Computed values

Compound & Symmetry & Case & Theory & Remark & Result & observed \\
\hline
MnP-type NiSi & Pnma & +1.6% biaxial strain in the (001) plane, other dimensions held & LDA & - & density of electronic states g(E) within roughly 0.2 eV on either side of the Fermi level 0.270 states/eV per atom & - \\
ZrGe3O8 & C222 & - & rigid-ion Morse (force field) & - & V/N 11.2 Å3/atom & - \\
1T-tin(IV) sulfide & - & ε_biax = -2.4% in the (0001) plane & PBE+D3 & - & V/N 22.6 Å3/atom & - \\
Ag3Cu3Sn2 & Pm & +1% [100] uniaxial strain & GGA-PBE & - & V/N 17.2 Å3/atom & - \\
Cd2ZnTe3 & Cc & - & PBE+D3 & doubtful: it includes the strain energy of another functional's geometry & total-energy difference E − E(ordered Imm2) -1.428 meV per atom & - \\
Sc3InAl2N6 & P4mm & ε_biax = +1.6% in the (001) plane & GGA-PBE & - & V/N 11.1 Å3/atom & - \\
MgHg2Zn2O5 & C2/m & - & MACE-MPA-0 (machine-learned potential) & - & ΔHf -1.15 eV per atom & - \\
Nb4BPTe2 & P-3m1 & ε_biax = -1.5% in the (0001) plane & PET-OMat-S (machine-learned potential) & - & V/N 18.1 Å3/atom & - \\
ZrSnHf2Si4O16 & Immm & - & PET-MAD-S 1.6 (machine-learned potential) & - & V/N 10.1 Å3/atom & - \\
K2NiF4-type C2S & I4/mmm & - & GGA-PBEsol & - & ΔE relative to Pnma 115.8 meV per atom & - \\
InPS4 & I-4 & +1.5% (100) biaxial strain, out-of-plane dimension fixed & r²SCAN & without LO-TO splitting & maximum zone-center phonon frequency (no LO-TO splitting) 543 cm⁻¹ & - \\
Al2TeSe & R3m & - & HSE06@PBE & - & calculated E_gap 1.44 eV & - \\
Sr2MnO3 & Immm & - & r²SCAN & - & magnetic moment 0.59 μ_B/atom & - \\
Hf2NbCN2 & Immm & - & PET-MAD-S 1.6 (machine-learned potential) & without LO-TO splitting & maximum zone-center phonon frequency (no LO-TO splitting) 639 cm⁻¹ & - \\
CuPt-ordered InGaSb2 & R3m & - & LDA & - & V/N 30.8 Å3/atom & - \\
PtPdSi2 & Pmc21 & +2.4% biaxial strain in the (010) plane & GGA-PBEsol & - & density of electronic states g(E) within roughly 0.2 eV on either side of the Fermi level 0.238 states/eV per atom; E(ε) − E(0) 12.18 meV per atom; average in-plane stress (σxx + σyy)/2 (tensile > 0) 5.556 GPa & - \\
Zn3InGaO6 & R3m & - & GGA-PBE & - & calculated E_gap 1.01 eV & Zn3InGaO6 (amorphous): optical gap 2.95 eV (298 K, nominal target composition, film Zn content differs, Tauc plot) \\
Y3Au3Sb4 & I-43d & ε_biax = +1.2% in the (001) plane & HSE06@PBE & - & calculated E_gap 0.94 eV & - \\
CuAlF4 & Cmmm & at a pressure of 2 GPa & PBE+D3(BJ) & - & maximum distance from Cu to its first-shell neighbors 2.171 angstrom; volumetric change -4.041 % & - \\
tungsten phosphide (WP) & P63/mmc & - & GGA-PBEsol & - & density of electronic states g(E) within roughly 0.2 eV on either side of the Fermi level 0.372 states/eV per atom; Fermi velocity averaged over the Fermi surface 6.886 10⁵ m/s; relative energy E_rel vs. the WC-type polymorph 67.89 meV per atom & - \\
Ga2AlAsSb2 & P3m1 & - & SevenNet-l3i5 (machine-learned potential) & - & ΔHf -0.20 eV per atom & - \\
O3-NaRhO2 & R-3m & ε_biax = -1.5% in the (0001) plane & HSE06@PBE & - & calculated E_gap 3.10 eV & unstrained NaRhO2 (R-3m): band gap 1.8 eV (298 K, UV-vis diffuse reflectance) \\
alpha-lead monoxide & - & - & PBE+D3(BJ) & - & mh* (harmonic average over directions) 2.833 m_e & - \\
Fe4SeTe3 & P4mm & - & r2SCAN+rVV10 & - & magnetic moment 1.21 μ_B/atom & - \\